Simulation summary

r²SCAN predicts that Cs₃As₂F₉ (P3̄m1) has an atomic volume of 21.3 A^3/atom.
r²SCAN predicts that K3TbSi2O7 (P63/mcm) has an atomic volume of 15.6 A^3/atom. In the lab, it shows a volume of 15.61 Å³/atom (diffraction).
r2SCAN+U predicts that K₄MgPu₃O₁₂ (Im3̄m) has an atomic volume of 14.7 A^3/atom.
r2SCAN+U gives Bi₂MnCrO₆ (P1) an atomic volume of 12.3 A^3/atom.
r2SCAN+rVV10 gives C₁₄H₈CuN₈ (Cc) an atomic volume of 10.7 A^3/atom.
r2SCAN+U predicts that Li4FeRuO6 (C2) has an atomic volume of 8.9 A^3/atom.
r2SCAN+rVV10 predicts that C₁₆H₁₀O₁₀Zn₂ (P1̄) has an atomic volume of 9.6 A^3/atom. Experimentally, C16H10O10Zn2 (P-1) has a volume of 10.15 Å³/atom (296 K, diffraction).
r2SCAN+rVV10 predicts that Rb₃PrNd₂S₆ (C2/m) has an atomic volume of 29.2 A^3/atom.
r²SCAN predicts that LiPaTa2O8 (C2/m) has an atomic volume of 12.7 A^3/atom.
r2SCAN+rVV10 gives C₅H₃Cl₂NS₅ (P1̄) an atomic volume of 16.2 A^3/atom. Experimentally, it has a volume of 17.06 Å³/atom (298 K, diffraction).
r2SCAN+rVV10 gives Rb₃Nd₂DySe₆ (C2/m) an atomic volume of 31.5 A^3/atom.
r²SCAN predicts that Ca₈Pt₃Au₂ (Cmmm) has an atomic volume of 27.0 A^3/atom.
r2SCAN+U gives NaTlNpCl₅ (C2/c) an atomic volume of 33.0 A^3/atom.
r²SCAN gives Fe2AlGe (Pm-3m) an atomic volume of 12.0 A^3/atom.
r²SCAN predicts that MgRhAg₂ (P4/mmm) has an atomic volume of 16.1 A^3/atom.
r²SCAN predicts that Cs₂Pu₂O₇ (C2/m) has an atomic volume of 19.2 A^3/atom.
r²SCAN gives Hf₆AuBi₂ (P6̄2m) an atomic volume of 22.2 A^3/atom.
r2SCAN+rVV10 predicts that RbK2PaI8 (P2/m) has an atomic volume of 46.6 A^3/atom.
r²SCAN predicts that YTi2Si4 (Immm) has an atomic volume of 16.5 A^3/atom.
r²SCAN gives Rh₄PdPt₂ (R3̄m) an atomic volume of 14.4 A^3/atom.
r²SCAN gives BaLa₃Ru (Amm2) an atomic volume of 39.1 A^3/atom.
r²SCAN gives Ba₄AgF₁₀ (R3̄m) an atomic volume of 18.5 A^3/atom.
r2SCAN+U predicts that Na4Mn2O5 (Fddd) has an atomic volume of 11.9 A^3/atom. In experiments on it, the volume is 12.05 Å³/atom (diffraction).
r²SCAN predicts that K₂Zn(NH₂)₄ (potassium amidozincate) (P1̄) has an atomic volume of 11.2 A^3/atom.